Calculated properties

crystal & symmetry & case & theory & remark & result & observed \\
\hline
Fe3CoPtNi7 & Pmmm & - & HSE12s & - & net spin moment 1.54 μB/atom & - \\
LiNbCl6 & R-3 & - & SevenNet-l3i5 (machine-learned potential) & - & GH 7.23 GPa; Hill-averaged Young's modulus 17.35 GPa; elastic stiffness constant C11 16.16 GPa; elastic stiffness constant C12 1.91 GPa; elastic stiffness constant C13 7.12 GPa; elastic stiffness constant C33 28.85 GPa & - \\
TaNb3As2P2 & C2 & +4.5% biaxial strain in the (001) plane & PET-OMat-S (machine-learned potential) & - & strain-induced change in total energy 72.69 meV per atom; mean biaxial stress (tension positive) 13.78 GPa & - \\
Hf4CoNi3Ge4 & I-42m & +2% biaxial strain in the (001) plane & HSE06 & - & DOS within ~0.4 eV of EF 0.329 states/eV per atom & - \\
Ta3WSeTe7 & R3m & - & OFR2 & - & DOS within ~0.4 eV of EF 0.559 states/eV per atom & - \\
V2MoZrN4 & P-6m2 & - & WC & - & calculated bandgap energy 0.00 eV & - \\
Zn6SSeTe4 & Cm & - & r²SCAN & - & enthalpy of formation -0.53 eV per atom & - \\
Pd2Cu3Au3 & P2/m & - & r²SCAN & - & enthalpy of formation -0.05 eV per atom & - \\
PtCu6In & P-6m2 & at 5 GPa & BEEF-vdW & - & DOS within ~0.2 eV of EF 0.339 states/eV per atom & - \\
cyclodecasulfur (S) & C2/c & - & rev-vdW-DF2 & - & directionally averaged hole effective mass (harmonic mean) 1.898 m_0 & - \\
Ba2CaTaSe6 & C2/m & - & r²SCAN & - & mean first-shell distance at the Se site 2.563 angstrom & - \\
CrBi3Se6S2 & C2/m & on the lattice of CrSb3Se6S2 & vdW-DF2 & - & DOS within ~0.4 eV of EF 0.546 states/eV per atom; spin polarization near EF 11.08 %; largest on-site spin moment 2.559 μB & - \\
ZrZnPbAl & Pmmm & - & PBEsol & - & softest optical mode frequency at q = 0 (negative if unstable) 94.37 cm⁻¹ & - \\
PdNi6 & R-3m & - & EAM (force field) & - & elastic stiffness constant C44 59.39 GPa; VRH Poisson's ratio 0.318; longitudinal sound velocity vl (polycrystalline) 5.290 km/s; transverse sound velocity vt of the polycrystalline aggregate 2.736 km/s; θD from elastic constants 402.8 K & - \\
CaLaCo4As4 & P4/mmm & - & HSE06 & without LO-TO splitting & ω_max(Γ) 269 cm⁻¹ & - \\
AgNiCuAl & Pmmm & - & EAM (force field) & doubtful: it relaxed to a cell whose proportions differ from the given one's by over 8% & softest optical mode frequency at q = 0 (negative if unstable) 115.6 cm⁻¹ & - \\
CH7In3O & P-1 & - & rVV10 & - & incompressibility 9 GPa & - \\
MnGe4Se5 & I4 & - & N12 & not the ground state & net spin moment 0.50 μB/atom & - \\
Fe4ZnGa3 & R-3m & - & PBEsol & - & volume per atom 11.7 Å3/atom & - \\
NaTlO & Pmmn & - & HSE06 & doubtful: it relaxed to a cell whose proportions differ from the given one's by over 8% & incompressibility 19 GPa & - \\
TaW3S5Te3 & P3m1 & -1.5% biaxial strain in the (0001) plane & rMS-RPBEl & - & DOS within ~0.4 eV of EF 0.237 states/eV per atom & - \\
PuIn3 & Pm-3m & - & PBEsol & doubtful: the result may have an error that comes from the set-up or the analysis & largest on-site spin moment 5.216 μB & - \\
C15Bi2O15W3 & P-1 & at 1.5 GPa & DD-PBE0+SOC & - & calculated bandgap energy 2.77 eV & - \\
Nb4Ta3Mo2 & P-3m1 & - & MACE-MPA-0 (machine-learned potential) & - & GH 36.91 GPa; Hill-averaged Young's modulus 104.5 GPa; elastic stiffness constant C11 257.8 GPa; elastic stiffness constant C12 171.3 GPa; elastic stiffness constant C13 184.9 GPa; elastic stiffness constant C33 246.8 GPa & - \\
Sn2BiSbTe5 & P1 & - & TASK & - & calculated bandgap energy 0.00 eV & - \\
HfAl2F8 & C2/m & - & GW (G0W0 from r2SCAN) & - & calculated min. direct gap 6.198 eV & - \\
LaNi2Ga & P63/mmc & - & PBEsol & - & incompressibility 92 GPa & - \\
C6H6In2F2O4 & P-1 & - & PET-OMat-S+D3(BJ) (machine-learned potential) & - & volume per atom 11.0 Å3/atom & - \\
Zr2BAs & Cmcm & - & rev-vdW-DF2 & - & calculated bandgap energy 0.00 eV & - \\
Ta2WMoSe8 & P-6m2 & - & r2SCAN+D3(BJ) & - & a-axis lattice constant 3.377 angstrom; c lattice constant 25.92 angstrom; crystal density 8.261 g/cm3; mean nearest-neighbour (NN) spacing 2.560 angstrom; shortest Ta–X distance (X in the first shell) 2.576 angstrom; longest Ta–neighbour distance in the first coordination sphere 2.577 angstrom & - \\
L21 TiCo2Al & - & - & r²SCAN & - & enthalpy of formation -0.61 eV per atom & formation enthalpy -220 kJ/mol (powder, 298 K, high-temperature direct synthesis calorimetry) \\
BaSrSTe & R3m & - & WC & - & directionally averaged hole effective mass (harmonic mean) 0.431 m_0 & - \\